{"compound": "tetragonal In6Pt4Ba", "space_group": "I-42m", "method": "mBEEF", "calculated band gap [eV]": 0.00}
{"compound": "In5Ge", "system": "(010)-oriented film, approximately 8 Å thick, with Sn on the outermost In sites", "method": "r2SCAN", "calculated band gap [eV]": 0.00}
{"compound": "monoclinic In2Ag3Au4", "space_group": "C2/m", "system": "(100) face, 8.8 Å slab", "method": "r2SCAN", "calculated band gap [eV]": 0.00}
{"compound": "tetragonal Ga4V2Hf", "space_group": "I4/mmm", "system": "(101) face, 12.0 Å slab", "lab value": "bulk Ga4V2Hf (I4/mmm): band gap = 0 eV (a metal, no gap)", "method": "HSEsol", "calculated band gap [eV]": 0.00}
{"compound": "triclinic Al4AgCu5Co4", "space_group": "P-1", "method": "MGGAC", "calculated band gap [eV]": 0.00}
{"compound": "ScNi2Al2", "space_group": "P4/nmm", "system": "(100) surface, 5.7 Å film", "method": "r2SCAN+rVV10", "calculated band gap [eV]": 0.00}
{"compound": "orthorhombic AlZnTi3", "space_group": "Cmcm", "method": "HSE12", "calculated band gap [eV]": 0.00}
{"compound": "orthorhombic PdK2F3Br", "space_group": "Amm2", "method": "HISS+SOC", "calculated band gap [eV]": 3.54}
{"compound": "tetragonal VTaP2O10", "space_group": "P4mm", "method": "optB88-vdW", "calculated band gap [eV]": 1.32}
{"compound": "cubic ZnRh2Ge", "space_group": "Fm-3m", "system": "(110) face, 10.6 Å slab", "method": "HSE06", "calculated band gap [eV]": 0.00}
{"compound": "monoclinic BiSnIn3", "space_group": "C2/m", "system": "(001) face, 10.6 Å slab", "method": "PBEsol", "calculated band gap [eV]": 0.00}
{"compound": "rhombohedral NiMnCuGeO6", "space_group": "R3", "method": "HSE06", "remark": "not the ground state", "calculated band gap [eV]": 0.00}
{"compound": "orthorhombic CuAu3", "space_group": "Pmmm", "lab value": "CuAu3 (ordered L1_2, Pm-3m): band gap = 0 eV (metallic, no gap)", "method": "r2SCAN", "calculated band gap [eV]": 0.00}
{"compound": "orthorhombic Ta2ZnO6", "space_group": "Imm2", "system": "(100) face, 5.6 Å slab", "lab value": "bulk Ta2ZnO6 (Pbcn): band gap = 4.36 eV", "method": "PBEsol", "calculated band gap [eV]": 3.74}
{"compound": "cubic BiNa2Cs", "space_group": "Fm-3m", "system": "(110) face, 5.7 Å slab", "method": "HSE06", "calculated band gap [eV]": 0.42}
{"compound": "orthorhombic AlZnLa", "space_group": "Pnma", "system": "(110) face, 7.9 Å slab", "method": "HSE06", "calculated band gap [eV]": 0.00}